Computed values

Compound  Space group  System  Method  Calculated E_gap [eV]  experimental value
Mg4SeTe3  I-42m  +1.6% biaxial strain in the (001) plane, other dimensions held  GW (G0W0 from PBE)  3.38  -
SrMg3SnN4  Cm  (001) biaxial strain, ε = +0.75%  DFT-PBEsol  0.95  -
ScYPt2  Amm2  -  hybrid DFT (HSE06)  0.00  -
InAl3N3P  Pm  under biaxial strain of -2.25% in the (001) plane, other dimensions fixed  r2SCANh  0.82  -
NaSe3  Imm2  -  AM05  0.00  -
cubic spinel CdIn2O4  -  (110) biaxial strain, ε = -2%  HSE03  2.33  -
NaLiAu2F8  C2/m  (001) biaxial strain, ε = +2.4%  evGW@r2SCAN  8.11  -
Ca2MgSe3  Immm  -  revM06  4.82  -
CaLaInSn  F-43m  -  LDA (VWN)  0.00  -
RbBiS2  R3m  -  evGW0@r2SCAN  2.28  RbBiS2 (R-3m): band gap = 1.36 eV (300 K, thermal gap)
AgMg2GaSe4  I-42m  -  DFT (LDA)  1.33  -
ZnPbP2  I-42d  -  LAK  0.38  -
Ca2Au2SeTeF2  P4mm  at the lattice parameters of Ca2Ag2SeTeF2  vdW-DF3-opt2  0.31  -
HfAg3S4  P-43m  -  mBEEF  0.00  -
Cu2CaSiSe4  I-42m  -  TASK  2.24  -
wurtzite BP  -  (11-20) biaxial strain, ε = +1.5%  GFN1-xTB (tight binding)  2.39  unstrained BP (adamantine, F-43m): band gap = 2.0 eV (300 K)
KInO2  R3m  -  RS-DDH  4.50  -
Ti5MoCo4  P4/mmm  (110) biaxial strain, ε = -0.75%  hybrid DFT (HSE06)  0.00  -
TiSi3C4  Pmm2  -  DFT (LDA)  1.25  -
AgCuF6  R-3  -  TASK  0.00  -
Al4SbN3  P21  -  hybrid DFT (HSE06)  2.35  -
delta1-MoN  -  strained +2.25% in shear between [1-100] and [11-20]  MS2  0.00  unstrained MoN (hexagonal, ordered, P63mc): band gap = 0 eV (a metal, no gap)
Ba2CuO2F  R-3m  -  RS-DDH  4.86  -
Ca2CdZn3Se6  P3m1  -  hybrid DFT (HSE06)  2.19  -